* wurtzite CdSe [P63mc], (10-10) surface, 3.7 Å film: HSE06@PBE theoretical minimum direct band gap 2.543 eV; vs measured: bulk CdSe (hexagonal, P63mc): band gap 1.74 eV
* CaAsTe3 [R-3, #148], free-standing 2D crystal, thickness of 3 layers: HSE06@PBE theoretical minimum direct band gap 1.167 eV
* ZrTiO4 [I-4m2]: DFT-HSE06 theoretical minimum direct band gap 4.147 eV; vs measured: ZrTiO4 (alloy, Pbcn): band gap 3.65 eV (diffuse reflectance at room temperature)
* wurtzite zinc oxide [P63mc, #186]: PBEsol+D3(BJ) theoretical minimum direct band gap 0.622 eV; vs measured: band gap 3.3 eV (adamantine, 300 K)
* AlInP2 [P-4m2, #115], (100) face, film thickness 18.0 Å: HSE06@PBE theoretical minimum direct band gap 2.242 eV; vs measured: In0.5Al0.5P (zincblende random alloy, F-43m): smallest direct gap 2.6 eV (film, low-temperature optical absorption)
* Ga2SeS [P3m1, #156], free-standing 2D crystal, 1-layer slab: DFT-HSE06 theoretical minimum direct band gap 3.304 eV
* tetragonal zirconium dioxide, (100) face, film thickness 5.4 Å: DFT-PBEsol theoretical minimum direct band gap 2.672 eV; vs measured: ZrO2 (tetragonal, P42/nmc): smallest direct gap 5.87 eV (film, nanostructure, 5 nm layers in Al2O3 nanolaminate, Al2O3 absorption subtracted, optical transmission and reflection)
* Pb5Se3Te2 [C2/m], (100) surface, 12.9 Å film: revPBE theoretical minimum direct band gap 0.697 eV
* bismuth(III) sulfide [R-3m, #166]: PBE+D3 theoretical minimum direct band gap 0.487 eV; vs measured: Bi2S3 (Pnma): smallest direct gap 1.7 eV (electrodeposited film)
* Sr2MgWO6 [I4/m], (100) surface, 5.5 Å film: HSE06@PBE theoretical minimum direct band gap 4.639 eV; vs measured: bulk Sr2MgWO6 (I4/m): optical gap 3.6 eV (onset of absorption, approximate)
* CuPt-ordered Ga2AsSb, (11-20) face, film thickness 8.5 Å: DFT (LDA) theoretical minimum direct band gap 0.838 eV; vs measured: bulk GaAs0.5Sb0.5 (alloy, F-43m): band gap 0.81 eV
* PbMgO2 [P4mm, #99], free-standing 2D crystal, thickness of 2 layers: PBE0@PBE theoretical minimum direct band gap 3.289 eV
* InAl5Sb6 [P31m, #157], (10-10) face, film thickness 13.1 Å: PBE+D4 theoretical minimum direct band gap 1.298 eV
* H2Cd2O2BrCl [P3m1, #156]: DFT-HSE06 theoretical minimum direct band gap 2.982 eV
* BaCaS2 [R-3m, #166], (11-20) face, film thickness 6.3 Å: DFT-PBEsol theoretical minimum direct band gap 1.427 eV
* 4H-silicon carbide [P63mc, #186]: DFT-PBEsol theoretical minimum direct band gap 3.234 eV; vs measured: SiC (cubic, F-43m): smallest direct gap 6.0 eV (300 K)